Computed values

With r²SCAN, we obtain for substitutional cobalt on the vanadium site (Co_V) in VNb4C2N3 (P3m1, No. 156) (1 in 4) a lattice constant a of 2.961 Å, a lattice constant c of 14.07 Å, a mean distance from the doped site to its 6 nearest neighbours of 2.219 Å and a change in volume per atom of 0.064 %.
Calculations on substitutional thallium on the cadmium site (Tl_Cd) in Zn2CdTe3 (Cc, No. 9) (1 in 6) with r²SCAN yield a lattice constant a of 7.695 Å, a lattice constant b of 13.38 Å, a lattice constant c of 7.664 Å, a mean distance from the doped site to its 4 nearest neighbours of 3.015 Å and a change in volume per atom of 1.357 %.
With r²SCAN, we obtain for Cu8Pt2Rh (C2/m, No. 12) a density of states within about 0.4 eV of the Fermi level of 0.517 states/eV per atom.
With PBEsol, we obtain for CdPbAsSb (Cm) a density of states within about 0.4 eV of the Fermi level of 0.186 states/eV per atom, a shear modulus (Hill average) of 12.93 GPa, a Young's modulus (Hill average) of 35.16 GPa, a Poisson's ratio (Hill average) of 0.359, a longitudinal speed of sound in a polycrystal of 2.971 km/s and a transverse speed of sound in a polycrystal of 1.393 km/s.
With optB88-vdW, we obtain for Sn3Pd4ScBa2 (P-4m2, No. 115) a density of states within about 0.4 eV of the Fermi level of 0.653 states/eV per atom.
Calculations on Ni3Cr3C2N2 (Cm, No. 8) with LDA (remark: doubtful: it includes the strain energy of another functional's geometry) yield an energy of mixing from Cr3CN and Ni3CN in the Cmcm structure of -33.87 meV/atom.
Calculations on La4AsPSe2 (C2) with HISS yield a calculated band gap of 0.00 eV.
With rVV10, we obtain for HfSe2 (R-3m, No. 166) a calculated smallest direct gap of 1.383 eV. Measurements on HfSe2 (1T, P-3m1) find a smallest direct gap of 2.02 eV (reflectivity).